formula; space group; case; method; remark; result; measured
MgFeNi₂C; P4/mmm; -; DFT-LDA; -; "density of states within about 0.2 eV of the Fermi level 0.556 states/eV per atom; largest spin moment on one atom 0.000 μB"; -
La₂Bi; I4/mmm; -; PET-MAD-S 1.6 (machine-learned potential); -; volume 34.0 Å³/atom; -
fluorite-type tin dioxide; Fm3̄m; -; GGA-PBEsol; -; volume 11.0 Å³/atom; SnO2 (P42/mnm): volume = 11.97 Å³/atom (diffraction)
VMn₂Cd; Cmmm; -; PBEsol+DMFT; -; "largest lasting moment of a d shell in the paramagnet 2.885 μB; largest instantaneous moment of a d shell 3.250 μB"; -
InYO₂; P6₃/mmc; -; SevenNet-0 (machine-learned potential); "doubtful: it relaxed to a cell whose proportions differ from the given one's by over 8%; without LO-TO splitting"; highest zone-center phonon frequency 595 cm-1; -
TiS; P63/mmc; -1.2% uniaxial strain along [1-100]; HSE; -; "density of states within about 0.2 eV of the Fermi level 0.315 states/eV per atom; mean Fermi velocity 3.433 10⁵ m/s; energy relative to the unstrained cell 0.415 meV/atom; uniaxial stress, positive in tension -1.446 GPa"; -
Na2TaBiO6; R3; -; HSE; -; calculated band gap 2.75 eV; -
YMn₂GeSi; I4mm; -; DFT-LDA; -; "density of states within about 0.2 eV of the Fermi level 0.589 states/eV per atom; spin polarisation near the Fermi level -9.27 %; largest spin moment on one atom 1.706 μB"; -
barium fluoride; P6₃/mmc; -; RPA@r²SCAN; -; formation energy -4.03 eV/atom; BaF2 (fluorite, Fm-3m): formation enthalpy = -1209 kJ/mol, or -4.177 eV/atom
Be₃Hg₃S₄Se₂; P3m1; -; HSE; -; "calculated smallest direct gap 0.522 eV; hole mass (harmonic mean over directions) 0.315 m_e"; -
marcasite-type ruthenium dinitride; -; -; GGA-PBEsol; -; volume 8.8 Å³/atom; -
Sc₃SnO; Pm3̄m; -; GGA-PBEsol; -; bulk modulus 109 GPa; -
Rb₄K₄SeS₃; Pm; -; MACE-MPA-0 (machine-learned potential); -; formation energy -1.04 eV/atom; -
Mg2In3; R-3m; -; AM05; without LO-TO splitting; highest zone-center phonon frequency 234 cm-1; -
InGa₃Al₂P₆; Pmm2; -; GFN1-xTB (tight binding); -; bulk modulus 71 GPa; -
NaAgGa₂S₂Te₂; C2; -; MACE-MPA-0+D3(BJ) (machine-learned potential); -; lowest optical phonon at the zone centre (negative if imaginary) 39.21 cm⁻¹; -
Ga2AlNP2; P3m1; +2% biaxial strain in the (0001) plane; PET-OMAD-S+D3(BJ) (machine-learned potential); -; volume 17.1 Å³/atom; -
Mg₃RhCu₂; P4/mmm; -; PET-OMAD-S (machine-learned potential); -; bulk modulus 83 GPa; -
Be₃ZnO₄; I4̄2m; -; GGA-PBEsol; without LO-TO splitting; highest zone-center phonon frequency 786 cm-1; -
Ti₄Ni₄In₂BiSb; I4̄; -; vdW-DF3-opt2; -; volume 17.4 Å³/atom; -
MgPd3Ni2; P-3m1; -; PET-OMat-S (machine-learned potential); without LO-TO splitting; highest zone-center phonon frequency 305 cm-1; -
Ta2WTi2; I4mm; -; r²SCAN; -; volume 17.1 Å³/atom; -
Cd₄HgSeTe₄; I4̄; +1.2% uniaxial strain along [110]; PET-MAD-S 1.6 (machine-learned potential); -; volume 34.0 Å³/atom; -
MoRh3Ga2; P4/mmm; -; HSEsol; -; bulk modulus 267 GPa; -
CaZnOTe; P63mc; on the lattice of SrZnOTe; GGA-PBEsol; -; calculated band gap 1.52 eV; -
CaLaAgS3; P21/m; -; HSE; -; calculated smallest direct gap 2.174 eV; -
GaAl₂N₃; P3̄m1; at 12 GPa; GGA-PBEsol; -; calculated smallest direct gap 4.354 eV; GaAl2N3 (alloy, P63mc): band gap = 4.87 eV (film, optical transmittance and reflectance)
HgCd3Te4; Pmm2; -; PET-MAD-S 1.6 (machine-learned potential); -; "mean lattice thermal conductivity at 300 K 1.649 W/(m K); mean lattice thermal conductivity at 300 K with a single isotope of each element 1.656 W/(m K)"; -
MgZn3O4; P-4m2; -; BLYP; -; volume 12.6 Å³/atom; -
Rh₄AgLi; Pmmm; +3.6% shear strain between [010] and [001]; GGA-PBEsol; -; "density of states within about 0.2 eV of the Fermi level 1.177 states/eV per atom; energy relative to the unstrained cell 5.626 meV/atom; shear stress 3.663 GPa"; -
zinc silicate; I4̄2m; -; rigid-ion Morse (force field); without LO-TO splitting; highest zone-center phonon frequency 879 cm-1; -
AgLiCdO₂; C2/m; -; r²SCAN; -; hole mass (harmonic mean over directions) 0.281 m_e; -